Simulation summary

Within LDA, Pb$_{2}$SSe (space group R3m, rhombohedral) is found to have a V/N of 32.8 A^3/atom.
As measured, TcKO4 (I41/a) at ambient pressure has a volume of 16.99 Å³/atom (diffraction). scheelite-type TcKO$_{4}$ (under an applied pressure of 12 GPa) was studied in LDA, where its V/N equals 12.5 A^3/atom.